Computed values

| formula | space group | functional | result | measured |
|---|---|---|---|---|
| AgCuZnSnSe4 | I-4 | r²SCAN+rVV10 | lattice thermal conductivity along the most conductive direction at 300 K (BTE, r2SCAN) 1.90 W m⁻¹ K⁻¹ | - |
| Ni$_2$PdZr$_2$ | #71 | r²SCAN | volume per atom 16.1 Å³ per atom | - |
| As$_6$Ir$_7$Mg$_4$ | #229 | r²SCAN | volume per atom 15.7 Å³ per atom | volume 15.53 Å³/atom (diffraction) |
| CdMgTe$_2$ | #115 | r²SCAN+rVV10 | lattice thermal conductivity along the most conductive direction at 300 K (BTE, r2SCAN) 5.51 W m⁻¹ K⁻¹ | - |